| crystal | space group | system | theory | remark | calculated minimum direct energy gap [eV] | measured |
|---|---|---|---|---|---|---|
| HgCd2Te3 | P3m1 | +2.25% shear strain between [1-100] and [11-20] | PBE0 | - | 1.345 | - |
| GaN | P63/mmc | - | HSE06@PBE | - | 2.826 | GaN (hexagonal, P63mc): band gap 3.4 eV |
| CdCl2 | R-3m | +1.5% shear strain between [1-100] and [0001] | HSE06@PBE | - | 4.985 | unstrained CdCl2 (R-3m): band gap 6.4 eV (single crystal, near-normal-incidence reflectance) |
| Sr2GaSbO6 | Fm-3m | - | DFT-PBEsol | - | 1.024 | - |
| h-BN | - | - | DFT-HSE06 | - | 4.792 | BN (hexagonal (layered), P63/mmc): smallest direct gap 6.42 eV (film, 300 K, photocurrent excitation spectroscopy) |
| fluorite TiO2 | - | - | PBE0 | - | 4.134 | TiO2 (anatase, I41/amd): smallest direct gap 3.98 eV (experiment quoted from earlier work) |
| PbGe2SiSe5 | Cm | - | DFT (LDA) | doubtful: the gap is so narrow that the bands may be crossed or inverted | 0.588 | - |
| ZrGeTe4 | Cmc21 | +0.75% shear strain between [100] and [001] | HSE06@PBE | - | 0.788 | - |
| SnBaCO | P3m1 | - | DFT-PBE | - | 0.791 | - |
| SnGeS2Se2 | Pm | +0.8% uniaxial strain along [001] | B3LYP | - | 1.495 | - |
| AlN | Fm-3m | -1.6% biaxial strain in the (111) plane | DFT-HSE06 | - | 7.729 | AlN (F-43m): smallest direct gap 5.93 eV (film, spectroscopic ellipsometry) |
| Ti2ZrHfS8 | P2/m | on the lattice of HfZrTi2Se8 | r²SCAN+D3(BJ) | - | 0.816 | - |
| AlGa2Sb3 | P3m1 | - | DFT-HSE06 | - | 0.893 | - |
| Mo4S5Se3 | P3m1 | - | SCAN | - | 1.349 | - |
| HfSiO4 | C2/c | on the lattice of GeSiO4 | HSE06@PBE | - | 6.025 | - |
| In5P4As | Imm2 | - | HSE06@PBE | - | 0.826 | - |
| MgBeSe2 | R-3m | - | DFT-r2SCAN | - | 1.930 | - |
| Na2GeO2 | C2/c | - | DFT-PBE | - | 1.934 | - |
| LiPF6 | R-3 | +3% biaxial strain in the (0001) plane | DFT-PBE | - | 7.476 | - |
| SnZrCa2O6 | P4/mmm | - | HSE06@PBE | - | 4.964 | - |
| HgCdBr4 | P-4m2 | +2% biaxial strain in the (001) plane, other dimensions held | DFT-HSE06 | - | 2.657 | - |
| La4Se3S2O2 | Amm2 | at 1 GPa | DFT-PBE | - | 1.105 | - |
| MgSc2O4 | R3m | at 10 GPa | DFT-r2SCAN | - | 3.780 | - |
| Ti2ZrPb3O9 | Cm | - | PBEsol0 | - | 4.562 | - |